{"compound": "Na2CdPb", "space_group": "F-43m", "method": "DFT (PBE)", "bulk modulus B0 [GPa]": 23}
{"compound": "HfMo5N6", "space_group": "#187", "method": "PET-MAD-S 1.6 (machine-learned potential)", "bulk modulus B0 [GPa]": 280}
{"compound": "LiCaP", "space_group": "P-62m", "method": "DFT (PBEsol)", "bulk modulus B0 [GPa]": 53}
{"compound": "TiRuTe", "space_group": "#216", "system": "with the lattice vectors of TiFeTe", "method": "MACE-MPA-0 (machine-learned potential)", "bulk modulus B0 [GPa]": 304}
{"compound": "YScGaN3", "space_group": "#156", "method": "DFT (PBE)", "bulk modulus B0 [GPa]": 179}
{"compound": "Zr2CB", "space_group": "#123", "system": "with the lattice vectors of Zr2CN", "method": "DFT (PBEsol)", "bulk modulus B0 [GPa]": 283}
{"compound": "In3GaSe2S2", "space_group": "#156", "method": "PET-OMat-S+D3(BJ) (machine-learned potential)", "bulk modulus B0 [GPa]": 30}
{"compound": "TaSiC2", "space_group": "#156", "method": "MACE-MPA-0 (machine-learned potential)", "bulk modulus B0 [GPa]": 169}
{"compound": "cubic HfO2", "experiment": "HfO2 (PbCl2 type, Pnma): bulk modulus 340 GPa", "method": "DFT (PBEsol)", "bulk modulus B0 [GPa]": 265}
{"compound": "Al2AsBi", "space_group": "P-4m2", "system": "on the lattice of Al2AsSb", "method": "r2SCAN meta-GGA", "bulk modulus B0 [GPa]": 69}
{"compound": "Ga2Al2SbPAs2", "space_group": "#39", "method": "PET-OMat-S (machine-learned potential)", "bulk modulus B0 [GPa]": 61}
{"compound": "cubic CsPbBr3", "experiment": "CsPbBr3 (orange 3D perovskite, Pnma): bulk modulus 15 GPa (single crystal, high-pressure single-crystal XRD)", "method": "DFT (PBEsol)", "bulk modulus B0 [GPa]": 21}
{"compound": "Y4PN3", "space_group": "#221", "method": "SevenNet-l3i5 (machine-learned potential)", "bulk modulus B0 [GPa]": 113}
{"compound": "CdO", "space_group": "Fm-3m", "experiment": "bulk modulus 148 GPa (halite, static compression)", "method": "DFT-LDA", "bulk modulus B0 [GPa]": 167}
{"compound": "wurtzite GaP", "experiment": "GaP (F-43m): bulk modulus 88.7 GPa", "method": "DFT-LDA", "bulk modulus B0 [GPa]": 86}
{"compound": "monoclinic SrC2", "method": "DFT (PBE)", "bulk modulus B0 [GPa]": 45}
{"compound": "hexagonal CdS", "experiment": "bulk modulus 62 GPa", "method": "MACE-MPA-0 (machine-learned potential)", "bulk modulus B0 [GPa]": 51}
{"compound": "Sn3Ge3N8", "space_group": "P-6", "method": "SevenNet-l3i5 (machine-learned potential)", "bulk modulus B0 [GPa]": 114}
{"compound": "B1 MgO", "experiment": "bulk modulus 167 GPa (rock-salt, extrapolated to the athermal limit)", "method": "PET-OMat-S (machine-learned potential)", "bulk modulus B0 [GPa]": 153}
{"compound": "KBiZr2O6", "space_group": "C2/m", "method": "DFT (PBE)", "bulk modulus B0 [GPa]": 76}
{"compound": "Fe4Pt", "space_group": "#139", "method": "MACE-MPA-0 (machine-learned potential)", "bulk modulus B0 [GPa]": 188}
{"compound": "Al3N2P", "space_group": "#156", "method": "PET-OMat-S (machine-learned potential)", "bulk modulus B0 [GPa]": 129}
{"compound": "CrMoN2", "space_group": "P3m1", "method": "MACE-MPA-0 (machine-learned potential)", "bulk modulus B0 [GPa]": 365}
{"compound": "body-centered cubic Ta", "experiment": "bulk modulus 191 GPa (bcc)", "method": "DFT (PBEsol)", "bulk modulus B0 [GPa]": 209}
{"compound": "Sr2Hg4CdAl", "space_group": "#166", "method": "DFT (PBE)", "bulk modulus B0 [GPa]": 34}
{"compound": "Ru", "space_group": "#225", "experiment": "Ru (P63/mmc): bulk modulus 320.8 GPa (300 K)", "method": "LAK", "bulk modulus B0 [GPa]": 280}
{"compound": "Nb3VC3Si", "space_group": "#156", "method": "PET-OMAD-S (machine-learned potential)", "bulk modulus B0 [GPa]": 227}
{"compound": "MnPd2Sb", "space_group": "#123", "system": "ferromagnetic configuration", "method": "DFT (PBE)", "bulk modulus B0 [GPa]": 116}
{"compound": "PbTiO2Se", "space_group": "#123", "method": "MACE-MPA-0 (machine-learned potential)", "bulk modulus B0 [GPa]": 99}
{"compound": "LiScF4", "space_group": "R-3m", "method": "SevenNet-l3i5 (machine-learned potential)", "bulk modulus B0 [GPa]": 62}
{"compound": "epsilon-InSe", "experiment": "InSe (R3m): bulk modulus 34.6 GPa (the Reuss average, a lower bound, from the elastic constants)", "method": "PBEsol+D3(BJ)", "bulk modulus B0 [GPa]": 36}
{"compound": "In3PAsSb", "space_group": "#44", "method": "PET-MAD-S 1.6 (machine-learned potential)", "bulk modulus B0 [GPa]": 54}